Calculated properties

We ran DFT (PBE) on bismuth at the magnesium position (site 1 of 2) in Mg2TiGeO6 in No. 146 (site fraction 1/8) and found that its cell length a is 5.142 Å, its unit cell dimension c is 14.02 Å, its average bond length at the dopant site (6 nearest neighbors) is 2.324 Å and its ΔV/V (per-atom volumes) is 3.923 %.
When a neutral palladium vacancy defect (12-fold site) in Pd5CdAs in No. 123 (vs. pure elements, 28 atoms/cell) is calculated with DFT (PBE) (remark: doubtful: it includes the strain energy of another functional's geometry), the formation enthalpy is 1.01 eV.
When a nanosheet of α-germanium(II) sulfide (number of layers: 3) is calculated with rev-vdW-DF2, the cleaving energy is 0.52 J m⁻².
Experimentally, ZnSb (Pbca) has a = 6.162 Å (orthorhombic ZnSb, single crystal, 9 K, single-crystal XRD, on the paper's own axes) and a density of 6.33 g/cm³ (orthorhombic, 298 K). When CdSb-type zinc monoantimonide is calculated with DFT (PBEsol), the cell length a is 6.151 Å, the unit cell dimension b is 7.683 Å, the unit cell dimension c is 8.058 Å, the ρ is 6.528 g cm⁻³, the average nearest-neighbour interatomic distance is 2.638 Å and the minimum atomic pair distance r_min is 2.638 Å.
We ran DFT (PBEsol) on the (11-20) surface plane of magnesium metagermanate ilmenite (7.4 Å thick) and found that its conduction band minimum below the vacuum level is 4.40 eV.
When a (10-11) film of NaNbO3 (about 9 Å thick, with Se for the outermost O) is calculated with HSE06@PBE, the valence band maximum below the vacuum level is 6.87 eV.
We ran PBEsol+D3(BJ) on N substituting for O (site 2 of 2) in CdZnSiO4 in I212121 (1 in 16) and found that its net spin magnetisation per cell is 1 Bohr magnetons and its max. atomic spin moment m_s is 0.707 Bohr magnetons.
When Al substituting for Mg (site 2 of 2) in Mg3CdO4 in P4/mmm (under -2% of biaxial strain in the (001) plane, 1 in 12) is calculated with WC, the computed largest energy gap near the Fermi level is 0.847 eV and the computed energy of the lowest unoccupied state relative to the highest occupied state is 0.000 eV.
When MgFeF4 in No. 65 is calculated with DFT (PBEsol), the polycrystalline shear modulus in the Voigt-Reuss-Hill approximation is 35.07 GPa, the aggregate Young's modulus Y (VRH) is 94.74 GPa and the max. atomic spin moment m_s is 3.668 Bohr magnetons.
When lead at the gallium position (next to 4 Bi) in InGa2SbBi2 in No. 156 (site fraction 1/8) is calculated with r2SCAN meta-GGA, the near-Fermi-level density of states (DOS, window half-width ≈ 0.4 eV) is 0.142 states/eV per atom.
When the (010) surface plane of TiMoSi2 in No. 187 (5.8 Å thick) is calculated with PET-OMat-S (machine-learned potential), the E_surf is 1.84 J m⁻².
When the (110) surface plane of Heusler Co2FeGe (4.0 Å thick) is calculated with DFT-LDA, the electron work function is 4.79 eV.